DFT results

LDA predicts that monoclinic copper thiophosphate (Cu3PS4) in #6 has an average volume per atom of 16.6 Å³ per atom. Measurements on Cu3PS4 (Pmn21) find a volume of 17.52 Å³/atom (diffraction). r²SCAN predicts that orthorhombic Cu-In-Sn compound Cu4In3Sn in #25 (-1.2% [001] uniaxial strain) has an electronic density of states near the Fermi level (within about 0.2 eV) of 0.314 states/eV per atom and a uniaxial stress σ (positive in tension) of -1.368 GPa. LDA predicts that monoclinic cadmium manganese selenide (CdMnSe2) in #6 (under biaxial strain of +1% in the (100) plane) has a CBM effective mass of 0.14 m_e. GGA-PBEsol gives monoclinic cesium bismuth selenide (Cs3Bi7Se12) in #8 (+1% [100] uniaxial strain) a CBM effective mass of 0.20 m_e. GGA-PBEsol predicts that TiSiO4 in Imm2 (remark: doubtful) has a CBM effective mass of 4.60 m_e. GGA-PBEsol gives Pb2HfTiO6 in Pmm2 (+2% uniaxial strain along [010], other dimensions held) (remark: doubtful) a CBM effective mass of 1.09 m_e. GGA-PBE gives a nanosheet of AgP2BiS6 (using the AgP2BiSe6 cell parameters) (remark: doubtful: a control may not isolate what it is meant to, or may not be quite as described) an average nearest-neighbor distance of 2.181 Å. GGA-PBEsol gives orthorhombic barium titanium tin oxide (Ba2TiSnO6) in #25 (under biaxial strain of -0.5% in the (010) plane) an E_strain of 0.699 meV atom⁻¹ and a direction-averaged in-plane stress σip (positive for tension) of -1.403 GPa.